When Cd₈Se₂Te₃S₃ [Pm] is calculated with r2SCAN, the calculated smallest direct gap is 0.808 eV.

When Cu₃Co₃La₂ [Pmmm] is calculated with PET-OMat-S (machine-learned potential), the lowest optical phonon at the zone centre (negative if imaginary) is 23.98 cm⁻¹.

We ran MACE-MPA-0 (machine-learned potential) on Cs2LaTa2O8 [P4/mmm] (+1.6% uniaxial strain along [100]) and found that its volume is 18.2 Å³/atom.

When CsMnF5 [Pmc21] is calculated with r2SCAN, the largest spin moment on one atom is 2.800 μB.

When NaCl-type terbium arsenide is calculated with PW91, the density of states at the Fermi level is 0.963 states/eV per atom, the mean Fermi velocity is 4.124 10⁵ m/s, the spin polarisation near the Fermi level is -47.39 % and the largest spin moment on one atom is 6.814 μB. Experiment gives it an ordered moment of 7.7 μB (for Tb, at a low temperature, by neutron diffraction).

When Sn₂TaSe₆ [P-3m1] is calculated with r2SCAN+rVV10, the density of states within about 0.2 eV of the Fermi level is 0.255 states/eV per atom.

We ran PBEsol on MoZrC₂ [P4/mmm] (+1.5% biaxial strain in the (001) plane) (remark: doubtful) and found that its energy relative to the unstrained cell is 10.14 meV/atom.

We ran HSE06@PBE on a sheet of arsenic trisulfide (+2% uniaxial strain in its plane, at right angles to a shortest lattice vector, other dimensions held) and found that its ionization energy is 6.34 eV.